Computed values

Calculations on SrCu3Si2 (No. 191) with DFT-PBEsol yield a cell volume per atom of 15.7 Å³/atom.
Calculations on CoSi (Pnma) (+0.5% uniaxial strain along [010]) with optB86b-vdW yield a cell volume per atom of 11.6 Å³/atom.
With DFT (LDA), we obtain for TlScTe2 (No. 160) a cell volume per atom of 29.5 Å³/atom.
Calculations on CsBrF6 (R-3m) (+2.25% biaxial strain in the (11-20) plane) with PET-OMat-S+D3(BJ) (machine-learned potential) yield a cell volume per atom of 19.8 Å³/atom. When unstrained CsBrF6 (R-3) is measured, the volume is 17.48 Å³/atom (diffraction).
Calculations on Au2Ag3 (C2/m) with MACE-MPA-0 (machine-learned potential) yield a cell volume per atom of 18.0 Å³/atom.
With DFT-PBEsol, we obtain for WAlS4 (No. 12) a cell volume per atom of 17.7 Å³/atom.
Calculations on Cd2B (No. 164) with SCAN+rVV10 yield a cell volume per atom of 15.8 Å³/atom.
Calculations on KCuC2 (P4/mmm) with SevenNet-l3i5 (machine-learned potential) yield a cell volume per atom of 22.8 Å³/atom. As measured, KCuC2 (P42/mmc) has a volume of 22.92 Å³/atom (diffraction).
With DFT-HSE06, we obtain for InGa3NAs3 (No. 38) a cell volume per atom of 21.0 Å³/atom.
With MACE-MPA-0 (machine-learned potential), we obtain for AgCdBi (C2/m) (remark: doubtful: it relaxed to a cell whose proportions differ from the given one's by over 8%) a cell volume per atom of 26.2 Å³/atom.
Calculations on Ti3WRu2 (No. 123) with HISS yield a cell volume per atom of 14.7 Å³/atom.
Calculations on Nb2ReZn (No. 123) with DFT-PBEsol yield a cell volume per atom of 15.8 Å³/atom.